* Al2Rh in P4/mmm: LDA density of states within about 0.4 eV of the Fermi level 0.382 states/eV per atom
* hexagonal LaAl$_2$B in P6$_2$22, -2% uniaxial strain along [11-20]: PBEsol density of states within about 0.4 eV of the Fermi level 0.481 states/eV per atom
* trigonal Ta$_3$Cr$_3$C$_4$ in P3m1: LDA density of states within about 0.4 eV of the Fermi level 0.713 states/eV per atom, spin polarisation near the Fermi level 15.78 %, largest spin moment on one atom 1.096 μB
* orthorhombic ThCoGa$_4$ in Cmcm: WC density of states within about 0.4 eV of the Fermi level 0.432 states/eV per atom
* tetragonal Ta$_5$B$_2$Si in I4/mcm, on the lattice of V5B2Si: PBEsol density of states within about 0.4 eV of the Fermi level 0.346 states/eV per atom
* tetragonal FeS in I$\bar{4}$m2: PBE density of states within about 0.4 eV of the Fermi level 1.120 states/eV per atom, highest zone-centre vibration of the computed cell 362.6 cm⁻¹, largest spin moment on one atom 2.279 μB [observed: FeS (P-62c): ordered moment 3.21 μB (for Fe)]
* monoclinic HfWO$_4$ in Pc, +0.8% biaxial strain in the (010) plane: PBE density of states within about 0.4 eV of the Fermi level 0.375 states/eV per atom, energy relative to the unstrained cell 1.466 meV/atom, mean in-plane stress, positive in tension 2.838 GPa
* monoclinic ordered Sn$_{0.25}$Si$_{0.75}$ in Cm: PBEsol density of states within about 0.4 eV of the Fermi level 0.151 states/eV per atom
* rutile VO$_2$ in P4$_2$/mnm, no spin: LDA+U density of states within about 0.4 eV of the Fermi level 0.670 states/eV per atom
* Fe7Pt8Ni in Cmmm: PBEsol density of states within about 0.4 eV of the Fermi level 0.876 states/eV per atom, spin polarisation near the Fermi level -32.98 %, largest spin moment on one atom 2.901 μB
* rhombohedral ordered Ta$_{0.5}$Nb$_{0.5}$Co$_2$ in R$\bar{3}$m, +1.5% biaxial strain in the (0001) plane: PBEsol density of states within about 0.4 eV of the Fermi level 1.497 states/eV per atom, spin polarisation near the Fermi level -7.04 %, largest spin moment on one atom 0.320 μB, mean in-plane stress, positive in tension 7.143 GPa
* monoclinic PtNi$_3$Si$_4$ in P2$_1$, +1.5% uniaxial strain along [001]: PBE density of states within about 0.4 eV of the Fermi level 0.294 states/eV per atom, uniaxial stress, positive in tension 1.679 GPa
* Ni3C in Pnma, +3.6% uniaxial strain along [001]: LDA density of states within about 0.4 eV of the Fermi level 0.711 states/eV per atom
* trigonal Ru$_4$Ir$_3$ in P3m1, at 3 GPa: PBE density of states within about 0.4 eV of the Fermi level 0.865 states/eV per atom
* CdSn5Se6 in Cmm2, +1% uniaxial strain along [010], other dimensions held: rVV10 density of states within about 0.4 eV of the Fermi level 0.176 states/eV per atom, energy relative to the unstrained cell 0.548 meV/atom, uniaxial stress, positive in tension 0.634 GPa
* tetragonal MnZn$_3$ in P4/mmm: PBE density of states within about 0.4 eV of the Fermi level 0.398 states/eV per atom, largest spin moment on one atom 3.378 μB [observed: MnZn3 (α): ordered moment 2.5 μB (for Mn, neutron diffraction)]